DFT results

| formula | space group | system | theory | remark | theoretical band gap E_g [eV] | lab value |
|---|---|---|---|---|---|---|
| rhombohedral In2Al3P2Sb3 | R3m | at 1 GPa | r²SCAN+SOC | doubtful: the gap is so narrow that the bands may be crossed or inverted | 0.02 | - |
| tetragonal LuScZnIn | I4/mmm | +1.5% biaxial strain in the (110) plane | HISS+SOC | - | 0.00 | - |
| RbBa2TaO5 | Immm | +0.8% biaxial strain in the (010) plane | evGW0@PBEsol | - | 4.78 | - |
| SnHfO3 | P21/m | - | HSE06 | - | 2.39 | - |
| ZB gallium arsenide | - | +1.5% shear strain between [110] and [001] | r²SCAN+D3(BJ) | - | 1.01 | unstrained GaAs (F-43m): band gap 1.43 eV (bulk) |
| trigonal GaGeO3 | P-31m | -3.6% uniaxial strain along [11-20], other dimensions held | AM05 | - | 2.67 | - |
| trigonal NaLiZnS2 | P3m1 | - | HSE06 | - | 3.12 | NaLiZnS2 (alloy, P-3m1): band gap 3.41 eV (UV-Vis transmission) |
| GaAl2B2N5 | R3m | -2.25% biaxial strain in the (0001) plane | vdW-DF2 | - | 2.69 | - |
| monoclinic Cd3In3P3Se2S | Cm | at 0.5 GPa | mTASK | - | 2.01 | - |
| hexagonal V2PdN | P63/mmc | on the lattice of Ti2PdN | vdW-DF-cx | - | 0.00 | - |
| rhombohedral MgAl2Te4 | R-3m | - | r²SCAN+D3(BJ) | - | 1.13 | - |
| RaSrBr4 | R-3m | +3% biaxial strain in the (0001) plane | TASK | - | 7.02 | - |
| β-strontium cyanamide | - | +3.6% shear strain between [11-20] and [0001] | HSE06 | - | 4.38 | - |
| chalcopyrite-type CuPN2 | - | - | HISS | - | 4.00 | - |
| cubic HfIrGa | F-43m | - | r²SCAN | - | 0.00 | - |
| Nb | Im-3m | +1.5% uniaxial strain along [001] | HSE03+SOC | - | 0.00 | unstrained Nb (Im-3m): band gap 0 eV (a metal, no gap) |